At the mBEEF level, rhombohedral perovskite potassium niobium oxide shows a formation energy from the elements of -2.80 eV/atom. In experiments on KNbO3 (orthorhombic perovskite, Amm2), the formation enthalpy is -1336 kJ/mol (powder, 298 K, oxide melt solution calorimetry with thermochemical cycle).
According to rVV10, Ti3TaSn2 in P-3m1 (remark: doubtful: it includes the strain energy of another functional's geometry) has a formation energy from the elements of -0.21 eV/atom.
According to r2SCAN+D4, SrCuSF in P4/nmm has a formation energy from the elements of -2.34 eV/atom.
At the DFT (r2SCAN) level, CsVSe3 in C222_1 shows a formation energy from the elements of -1.03 eV/atom.
According to PET-OMat-S+D3(BJ) (machine-learned potential), Y5ScN6 in C2/m has a formation energy from the elements of -1.94 eV/atom.
At the PET-MAD-S 1.6 (machine-learned potential) level, CaPdCuGa2 in I-4m2 shows a formation energy from the elements of -0.54 eV/atom.
At the DFT (PBEsol) level, CrRu2 in C2/m shows a formation energy from the elements of 0.04 eV/atom.
According to LAK, YGaN2 in P3_121 (remark: doubtful: it includes the strain energy of another functional's geometry) has a formation energy from the elements of -1.11 eV/atom.
According to DFT (r2SCAN), Y2Pt6Si in R-3m has a formation energy from the elements of -1.19 eV/atom.
According to DFT (r2SCAN), Sc2ZrCoCu2Al3 in Amm2 has a formation energy from the elements of -0.49 eV/atom.
According to DFT (PBEsol), TaV2N in C2/m has a formation energy from the elements of -0.85 eV/atom.
According to AM05, Fe2Co2Pd4As3P in Fmm2 (remark: doubtful: it includes the strain energy of another functional's geometry) has a formation energy from the elements of -0.42 eV/atom.
According to DFT (PBEsol), CoAuIn3 in P3m1 has a formation energy from the elements of -0.08 eV/atom.
According to DFT (PBEsol), magnesium metasilicate post-perovskite in Cmcm has a formation energy from the elements of -2.70 eV/atom. Experiment gives MgSiO3 (enstatite, Pbca) a formation enthalpy of -1548.9 kJ/mol, or -3.2107 eV/atom (298 K).
According to DFT (PBEsol), RbO2F2 in C2/m has a formation energy from the elements of -1.09 eV/atom.
According to PET-MAD-S 1.6 (machine-learned potential), a 2D form of Ti2MoS6 has a formation energy from the elements of -1.17 eV/atom.